Simulation summary

A neutral Se vacancy in HfZr2S4Se2 [P-3m1] (63-atom cell) was studied in mTASK, where its largest spin moment on one atom equals 0.288 μB.

The (101) surface of Ra2TeH2 [I4/mmm] (8.5 Å film) was studied in HSEsol, where its computed smallest direct gap equals 2.463 eV.

HfIn2Cl2Br4 [C2/m] was studied in HISS+SOC, where its computed smallest direct gap equals 4.004 eV.

Within r²SCAN+rVV10, Pd substituting for Cu (next to 1 Al and 7 Zn) in Cu6Zn5Al [C2/m] (1 in 18) is found to have a density of states within about 0.4 eV of the Fermi level of 0.226 states/eV per atom.

Within r²SCAN, a neutral Te vacancy (next to 3 Cd and 3 Sn) in Cd4SnS3Te2 [Cm] (30-atom cell) is found to have a mean outward shift of the defect site's first shell of neighbours of -0.019 Å and a largest shift of a host atom of 0.419 Å.

Neutral Ge_Ti (14-fold site) in Ti5Ge2Si [Fmmm] (32-atom cell) was studied in r²SCAN+SOC, where its density of states within about 0.4 eV of the Fermi level equals 0.862 states/eV per atom.

Rh_Be in BeO [P4_2/mnm] (1 in 16) was studied in MS0, where its net spin moment of the cell equals 3 μB and its largest spin moment on one atom equals 2.201 μB.

Within RS-DDH, neutral O_i in Cd5S3Se2 [Imm2] (30-atom cell) is found to have a computed widest gap near the Fermi level of 1.650 eV and a computed gap between filled and empty levels of 1.650 eV.

Within PBEsol, Fe5Ni6Ga [C2/m] is found to have a lattice constant a of 12.19 Å, a lattice constant b of 4.979 Å, a lattice constant c of 4.312 Å, a density of 8.895 g/cm³, a mean distance to the nearest neighbour of 2.449 Å and a β of the conventional cell of 90.26 °.

Neutral He_i in CuAg2 [P4/mmm] (24-atom cell) was studied in r²SCAN, where its largest shift of a host atom equals 0.680 Å.

Se_Br (site 1 of 2) in ReTl2Br6 [C2/m] (1 in 24) was studied in rVV10 (remark: not the ground state; doubtful: the moment doesn't fit the electron count, so bands are partly filled on this k-mesh), where its computed widest gap near the Fermi level equals 0.410 eV and its computed gap between filled and empty levels equals 0.000 eV.

Within HSE06, As_Bi in Bi2CuZr6 [P31m] (1 in 6) is found to have a substitution energy of -1.4 eV.

Within HSE06, the (100) surface of TaInO3 [C2/m] (9.5 Å film) is found to have an ionization energy of 5.5 eV.

Neutral Sc_Al (next to 6 Al and 8 Sc) in Al3IrSc4 [Pmmm] (32-atom cell, from the pure elements) was studied in PBEsol, where its defect formation energy equals 1.5 eV.

InGa3Al4As8 [C2] was studied in HSE06, where its lattice constant a equals 11.45 Å, its lattice constant b equals 11.46 Å, its lattice constant c equals 8.102 Å, its density equals 4.548 g/cm³, its mean distance to the nearest neighbour equals 2.467 Å and its β of the conventional cell equals 134.9 °.

The (110) surface of Ir2PdGa3 [P4/mmm] (6.2 Å film) was studied in HISS, where its computed band gap equals 0.0 eV.

CdBeSe2 [Pmn2_1] was studied in PBEsol, where its shear modulus (Hill average) equals 27.62 GPa, its Young's modulus (Hill average) equals 72.01 GPa, its Poisson's ratio (Hill average) equals 0.303, its longitudinal speed of sound in a polycrystal equals 4.285 km/s and its transverse speed of sound in a polycrystal equals 2.276 km/s.

In_Sc in zircon-type VScO4 [I4_1/amd] (1 in 8) was studied in HSE06, where its computed widest gap near the Fermi level equals 4.307 eV and its computed gap between filled and empty levels equals 4.307 eV. In the lab, undoped VScO4 (I41/amd) shows an optical gap of 3.49 eV (77 K, lowest band of the luminescence excitation spectrum).

Si_Ga (4-fold site) in VGa4O8 [C2/m] (1 in 8) was studied in HSE06 (remark: doubtful), where its computed widest gap near the Fermi level equals 1.306 eV.

Within OFR2, Te_As (site 1 of 3) in Ga5PAs3Sb [R3m] (1 in 12) (remark: doubtful: it includes the strain energy of another functional's geometry) is found to have a substitution energy of 0.8 eV.

Co2PtSi2 [P4/mbm] was studied in r²SCAN, where its volume equals 12 Å³/atom.

Within WC, neutral V_O (site 3 of 6) in Sn3ZnMgO8 [Cm] (26-atom cell, from the pure elements) (remark: doubtful: it includes the strain energy of another functional's geometry) is found to have a defect formation energy of 3.5 eV.

The (010) surface of Sc2S2Te [Immm] (10.1 Å film) was studied in PBEsol, where its surface energy equals 0.4 J/m2.

The (001) surface of IrCo2 [C2/m] (17.5 Å film) was studied in PBEsol, where its work function equals 5.4 eV.